We ran PBE+D3 on monoclinic K4Ge(P2S6)2 (space group C2/c, #15) and found that its unit cell dimension a is 11.892 angstrom, its unit cell dimension b is 7.727 angstrom, its cell parameter along the c axis is 23.140 angstrom and its β angle is 99.58 degrees. When TiOCl (space group Pmmn) is calculated with RPBE (remark: it relaxed far from the starting structure), the spin magnetic moment μS on the titanium atom is 0.35 μB. When rhombohedral LuCo3 (space group R-3m, #166) is calculated with r²SCAN+D4, the spin magnetic moment μS on the lutetium atom is 0.25 μB and the spin magnetic moment μS on the cobalt atom is 1.84 μB. We ran r²SCAN on orthorhombic Ba2TiGe2O8 (space group Cmm2, #35) and found that its calculated band gap Eg is 4.50 eV. We ran B3LYP on monoclinic Mo2S3 (space group P21/m, #11) and found that its E_form is -0.72 eV/atom. As measured, it has a formation enthalpy of -102 kcal/mol (298 K). We ran LAK on orthorhombic CsCuZrS3 (space group Cmcm, #63) and found that its unit cell dimension a is 3.839 angstrom, its unit cell dimension b is 15.580 angstrom and its cell parameter along the c axis is 9.976 angstrom. When it is measured, a = 3.781 Å (single crystal, 293 K, single-crystal X-ray diffraction, on the paper's own axes). We ran PBE+D3 on monoclinic ZnB12O14(OH)10 (space group P21/c, #14) and found that its E_form is -1.96 eV/atom. We ran r²SCANh on orthorhombic BaGd2ZnO5 (space group Pnma, #62) and found that its calculated band gap Eg is 4.36 eV. When α-Mn2O3 (space group Pbca, #61) is calculated with r²SCAN, the E_form is -2.08 eV/atom. In experiments on it, the formation enthalpy is -958 kJ/mol (orthorhombic). We ran AM05 on brucite Mg(OH)2 (space group P-3m1, #164) and found that its C33 is 51.3 GPa, its C44 is 22.0 GPa and its C66 is 55.9 GPa. In experiments on it, the C33 is 46.3 GPa (brucite, trigonal, single crystal, 300 K, Brillouin scattering) and the C44 is 21.7 GPa (brucite, trigonal, single crystal, 300 K, Brillouin scattering). When YAB (YAl3(BO3)4) (space group R32, #155) is calculated with RPBE, the E_form is -2.64 eV/atom. When Pb2VO2(SeO3)2Cl (space group P21) is calculated with PBE0, the E_form is -1.35 eV/atom. We ran r²SCAN+U+rVV10 on orthorhombic CuGeO3 (remark: in its own antiferromagnetic order) and found that its total magnetic moment per atom is 0.00 μB per atom. We ran LDA on tetragonal SrMoO4 and found that its longitudinal sound velocity is 5.11 km/s, its vT is 2.69 km/s and its Debye temperature θD is 371 K. When it is measured, the longitudinal speed of sound is 5.106 km/s (298 K, Hill average from single-crystal elastic constants, ultrasonic pulse), the transverse speed of sound is 2.83 km/s (298 K, Hill average from single-crystal elastic constants, ultrasonic pulse) and the Debye temperature is 252 K (scheelite, from elastic constants). When cubic NaBrO3 (space group P213, #198) is calculated with optB88-vdW, the unit cell dimension a is 6.680 angstrom. Measurements on it find a = 6.707 Å (single crystal, 298.2 K, X-ray diffraction). When cubic Sc2O3 (space group Ia-3) is calculated with B3LYP, the static dielectric constant is 15.7. When Sc2O3 (Ia-3) is measured, the static permittivity is 14 (bixbyite).